Simulation summary

HSE06 run on cubic SrCaSi in F-43m finished: formation energy per atom = -0.42 eV per atom
vdW-DF3-opt1 run on trigonal YScPd2Ga2 in P-3m1 (remark: doubtful: it includes the strain energy of another functional's geometry) finished: formation energy per atom = -0.90 eV per atom
r2SCAN run on monoclinic VP4 (vanadium tetraphosphide) in C2/c finished: formation energy per atom = -0.41 eV per atom
LDA run on ZrS3 in P21/m finished: formation energy per atom = -1.54 eV per atom [experiment: formation enthalpy = -619.8 kJ/mol (powder, assessed value from Chemical Thermodynamics of Zirconium)]
LDA run on Zr12C6AsP2Se3 in P-62m (remark: doubtful: it includes the strain energy of another functional's geometry) finished: formation energy per atom = -1.24 eV per atom
r2SCAN run on cubic Cs2SiH6 in Fm-3m finished: formation energy per atom = -0.29 eV per atom
MS-PBEl run on cubic MgPtAgGa in F-43m (remark: doubtful: it includes the strain energy of another functional's geometry) finished: formation energy per atom = -0.50 eV per atom
PBEsol run on CuCo2Sn2 in Pmma finished: formation energy per atom = -0.12 eV per atom
r2SCAN run on PdPt2NiGe2 in P3m1 finished: formation energy per atom = -0.36 eV per atom
MS-PBEl run on V8Ga2PbSi in I4/mmm finished: formation energy per atom = -0.14 eV per atom
r2SCAN run on monoclinic AlGaSb2O8 in Cm finished: formation energy per atom = -1.99 eV per atom
HSE06 run on tetragonal Ca2Au2Zn in P4/mbm (remark: doubtful: it includes the strain energy of another functional's geometry) finished: formation energy per atom = -0.57 eV per atom